orthorhombic Sr₂CdAs₂ (space group No. 36); HSE; volume 29.0 A^3/atom; vs measured: volume 28.52 Å³/atom (150 K, diffraction)
Li3BrF6 (space group Cm); HSE; volume 11.8 A^3/atom
orthorhombic Li₂HgI₄ (space group No. 25); HSE; volume 36.9 A^3/atom
monoclinic RbMo₂SbO₈ (space group No. 15); r2SCAN+rVV10; volume 13.7 A^3/atom
monoclinic CaMgZr₂N₄ (space group No. 10); r²SCAN; volume 12.5 A^3/atom
HfTi2Os3 (space group P4/mmm); r²SCAN; volume 15.4 A^3/atom
LaAlH2 (space group Cmcm); r²SCAN; volume 14.6 A^3/atom
monoclinic ordered CuGaTe₁.₅Se₀.₅ (space group No. 5); r²SCAN; volume 25.9 A^3/atom